Crystal	Space group	Case	observed	Theory	Remark	Result
Al3 Bi2 Ga1 Sb2	Fmm2, no. 42	-	-	r²SCAN	-	directionally averaged hole effective mass (harmonic mean) 0.082 m_0; maximum zone-centre phonon frequency ω_max of the modelled cell 318.9 cm-1; formation energy referenced to the P-4m2 phases of Ga₂SbBi and Al₂SbBi 3.552 meV atom⁻¹
BaMgPH	P63mc	-	-	LDA+SOC	-	computed smallest valence-to-conduction band gap at the same k-point 1.453 eV
Ag5 Al1	P4/mmm, no. 123	under 6 GPa	-	HISS	without LO-TO splitting	highest-frequency Γ mode without LO–TO splitting 262 cm-1
Al1 Ir2 Mg1	P4/mmm, no. 123	-	-	HSE	-	average DOS within approximately ±0.2 eV of the Fermi level 0.193 states/eV per atom; average Fermi velocity 11.26 10⁵ m/s; VRH shear modulus G 122.2 GPa; E_Hill 304.4 GPa; elastic stiffness coefficient c11 368.6 GPa; elastic stiffness coefficient c12 129.6 GPa
EuAgSeF	P4/nmm	+3% uniaxial strain along [110], other dimensions held	unstrained EuAgSeF (P4/nmm): band gap = 2.11 eV (powder, diffuse reflectance spectroscopy)	HSE	doubtful	computed electronic band gap 1.27 eV
Al1 Ge1	Cm, no. 8	-	-	optB86b-vdW	-	average volume per atom 21.4 Å³ per atom
As2 Si1 Zn1	R3m, no. 160	under 4.5 GPa	-	GGA-PBEsol	-	lowest zone-centre optic mode frequency (negative when imaginary) 55.06 cm-1
Be2 Cd1 S4 Zn1	Pm, no. 6	same cell size and shape as Be₂ZnCdSe₄	-	HSE	-	computed electronic band gap 3.08 eV
ordered Ga₀.₆Al₀.₄P	Imm2, no. 44	-	-	r²SCAN	-	lowest zone-centre optic mode frequency (negative when imaginary) 89.48 cm-1; mean κ_lat (T = 300 K) 42.43 W/m-K; mean phonon thermal conductivity κ_ph at 300 K, excluding phonon-isotope scattering 43.55 W/m-K
C1 Ge2	I4₁/amd, no. 141	-	-	optPBE-vdW	-	average volume per atom 15.9 Å³ per atom
Li3 Nb1 O4	I4/mmm, no. 139	-1.5% (110) biaxial strain	-	GGA-PBEsol	doubtful	average high-frequency dielectric constant 4.965; long-wavelength index of refraction (isotropic average) 2.228
Mg2 Pd2 Sc1	C2/m, no. 12	-0.8% [001] uniaxial strain	-	GGA-PBEsol	-	average DOS within approximately ±0.2 eV of the Fermi level 0.483 states/eV per atom; strain energy 0.204 meV atom⁻¹; longitudinal stress in uniaxial tension (+) or compression (−) -0.302 GPa